DFT results

Formula; Space group; Method; Result; observed
orthorhombic rubidium indium nickel fluoride (RbInNi₂F₁₀); Pmma; PBE+U; "unit cell dimension a 7.804 Å; lattice parameter b 7.383 Å; cell parameter along the c axis 6.522 Å"; -
spinel cadmium aluminum sulfide; -; DFT (LDA); volume per atom 18.9 Å^3/atom; CdAl2S4 (I-4): volume 22.82 Å³/atom (diffraction)